{"compound": "MgZnHg4Se6", "space_group": "Cm", "method": "WC", "remark": "doubtful: it includes the strain energy of another functional's geometry", "ΔH_f [eV per atom]": -0.5}
{"compound": "La3YSc2O6", "space_group": "C2/m", "system": "+1% strain along the [001] axis, no transverse cell relaxation", "method": "r2SCAN", "mean NN distance [Å]": 2.163, "shortest Y–neighbor distance in the first coordination shell [Å]": 2.152, "largest Y–ligand distance in the first coordination shell [Å]": 2.152}
{"compound": "SnS2", "space_group": "P42/nmc", "method": "rVV10", "isotropic shear modulus μ (Hill approximation) [GPa]": 14.05, "Hill-averaged Young's modulus [GPa]": 36.65, "stiffness matrix element C11 [GPa]": 93.64, "stiffness matrix element C12 [GPa]": 8.06, "stiffness matrix element C13 [GPa]": 21.11}
{"compound": "Cu2TiN2", "space_group": "P-3m1", "method": "SevenNet-0 (machine-learned potential)", "bulk modulus B [GPa]": 155}
{"compound": "KFeO3", "space_group": "Pm-3m", "system": "on the lattice of KOsO3", "method": "r2SCAN", "largest local magnetic moment (spin contribution) [μB]": 3.081, "isotropic aggregate V_P [km/s]": 6.967, "isotropic aggregate V_S [km/s]": 4.401, "θ_D from the mean sound velocity [K]": 635.0}
{"compound": "Ge3S2Te4", "space_group": "P3m1", "method": "rev-vdW-DF2", "density of electronic states g(E) within roughly 0.2 eV on either side of the Fermi level [states/eV per atom]": 0.722}
{"compound": "21R-SiC", "system": "under 6 GPa pressure", "lab value": "SiC (phase not stated) at ambient pressure: hole mass 1 m_e", "method": "PBEsol", "hole eff. mass (directional harmonic avg.) [m_e]": 0.637}
{"compound": "CsRbPtCl4Br2", "space_group": "I-4m2", "method": "HSEsol", "electron effective mass m* [m_e]": 0.62}
{"compound": "PbCo2F6", "space_group": "P-31m", "method": "WC", "remark": "doubtful: the gap is so narrow that the bands may be inverted", "hole eff. mass (directional harmonic avg.) [m_e]": 4.008}
{"compound": "Lu2Si2O7", "space_group": "Fd-3m", "system": "keeping the Sc2Si2O7 lattice", "lab value": "unstrained Lu2Si2O7 (C2/m): optical gap 7.15 eV (10 K, exciton peak in synchrotron VUV luminescence excitation)", "method": "B3LYP", "calculated E_gap [eV]": 7.4}
{"compound": "La2ScLuO6", "space_group": "Pm", "system": "on the lattice of La2YLuO6", "method": "PBEsol", "remark": "doubtful", "hole eff. mass (directional harmonic avg.) [m_e]": 3.156}
{"compound": "tetragonal SiS2", "space_group": "I-42d", "system": "+2.4% shear strain between [110] and [001]", "method": "r2SCAN", "energy relative to the unstrained structure [meV atom⁻¹]": 1.459, "shear stress σ_s [GPa]": 0.872}